With rev-vdW-DF2, we obtain for tetragonal potassium tetrachloropalladate (K₂PdCl₄) [No. 123] (ε_biax = +0.75% in the (001) plane) (remark: without LO-TO splitting) a highest zone-center phonon of 319 cm⁻¹. As measured, unstrained K2PdCl4 (P4/mmm) has a highest zone-centre phonon of 332 cm⁻¹ (powder, far-infrared spectrum).
Calculations on orthorhombic hafnium orthosilicate (HfSiO₄) [No. 65] ((100) in-plane biaxial strain of +2.4%, no out-of-plane cell relaxation) with PBE (remark: without LO-TO splitting) yield a highest zone-center phonon of 779 cm⁻¹. In experiments on unstrained HfSiO4 (I41/amd), the highest zone-centre phonon is 1018 cm⁻¹ (Raman spectroscopy).
With r2SCAN, we obtain for trigonal CaMg₂As₂ [No. 164] (ε_biax = +1.6% in the (0001) plane) (remark: without LO-TO splitting) a highest zone-center phonon of 280 cm⁻¹.
Calculations on cubic tantalum monocarbide (at a pressure of 10 GPa) with PBE (remark: without LO-TO splitting) yield a highest zone-center phonon of 571 cm⁻¹.
With PET-OMat-S+D3(BJ) (machine-learned potential), we obtain for LaTaO4 [R-3m] (remark: without LO-TO splitting) a highest zone-center phonon of 698 cm⁻¹. Measurements on LaTaO4 (P21/c) find a highest zone-centre phonon of 832 cm⁻¹ (polycrystal, 97.5% dense, infrared reflectivity fit).
With PET-OMat-S (machine-learned potential), we obtain for trigonal CoIr₂Si₆ [No. 164] (remark: without LO-TO splitting) a highest zone-center phonon of 360 cm⁻¹.
With r²SCAN+rVV10, we obtain for Hf2SSe3 [P3m1] (+1% biaxial strain in the (0001) plane) (remark: without LO-TO splitting) a highest zone-center phonon of 300 cm⁻¹.
With LDA, we obtain for rhombohedral ordered SnS₁.₇₅Se₀.₂₅ [No. 160] (remark: without LO-TO splitting) a highest zone-center phonon of 315 cm⁻¹.
With SevenNet-l3i5 (machine-learned potential), we obtain for orthorhombic ordered Ta₀.₅Nb₀.₅P [No. 44] (ε_biax = -1.6% in the (001) plane) (remark: without LO-TO splitting) a highest zone-center phonon of 332 cm⁻¹.
With PET-OMat-S (machine-learned potential), we obtain for tetragonal SnAlAsSe [No. 123] (remark: without LO-TO splitting) a highest zone-center phonon of 178 cm⁻¹.
With PBEsol, we obtain for rock-salt titanium monocarbide [No. 225] (-2% uniaxial deformation along [001]) (remark: without LO-TO splitting) a highest zone-center phonon of 597 cm⁻¹.
With SevenNet-0 (machine-learned potential), we obtain for tetragonal CdNb₂Se₆ [No. 136] (remark: without LO-TO splitting) a highest zone-center phonon of 243 cm⁻¹.
Calculations on trigonal magnesium orthosilicate (Mg₂SiO₄) [No. 164] with PBEsol (remark: without LO-TO splitting) yield a highest zone-center phonon of 957 cm⁻¹. Experimentally, Mg2SiO4 (Fd-3m) has a highest zone-centre phonon of 834 cm⁻¹ (Raman).
With r2SCAN, we obtain for B2Al3P4As [R3m] (remark: without LO-TO splitting) a highest zone-center phonon of 713 cm⁻¹.
Calculations on trigonal HfCrN₂ [No. 156] with PET-OMat-S (machine-learned potential) (remark: without LO-TO splitting) yield a highest zone-center phonon of 574 cm⁻¹.
With PBEsol, we obtain for tetragonal ordered KTa₀.₅Nb₀.₅O₃ [No. 123] (remark: without LO-TO splitting) a highest zone-center phonon of 820 cm⁻¹.
With EAM (force field), we obtain for rhombohedral Ag₂CuAl₂ [No. 160] (remark: without LO-TO splitting) a highest zone-center phonon of 284 cm⁻¹.
With PBEsol, we obtain for tetragonal ordered Sn₀.₅Ge₀.₅Se₂ [No. 113] (remark: without LO-TO splitting) a highest zone-center phonon of 209 cm⁻¹.
Calculations on cubic boron phosphide with r²SCAN+D3(BJ)-ATM (remark: without LO-TO splitting) yield a highest zone-center phonon of 826 cm⁻¹. In the lab, BP (F-43m) shows a highest zone-centre phonon of 794 cm⁻¹ (zinc blende, 300 K, Raman scattering).
Calculations on NbTa [P4/mmm] with MACE-MPA-0 (machine-learned potential) (remark: without LO-TO splitting) yield a highest zone-center phonon of 147 cm⁻¹.
Calculations on trigonal ordered HgS₀.₅Se₀.₅ [No. 156] with PET-MAD-S 1.6 (machine-learned potential) (remark: without LO-TO splitting) yield a highest zone-center phonon of 262 cm⁻¹.
Calculations on 1T-HfSe2 [P-3m1] with r²SCAN+rVV10 (remark: without LO-TO splitting) yield a highest zone-center phonon of 221 cm⁻¹.
Calculations on tetragonal ordered Al₀.₅Ga₀.₅N [No. 123] (+0.5% uniaxial deformation along [110]) with r2SCAN (remark: without LO-TO splitting) yield a highest zone-center phonon of 676 cm⁻¹.
Calculations on trigonal ZrSi₃C₂Ge₂ [No. 156] with MACE-MPA-0 (machine-learned potential) (remark: without LO-TO splitting) yield a highest zone-center phonon of 777 cm⁻¹.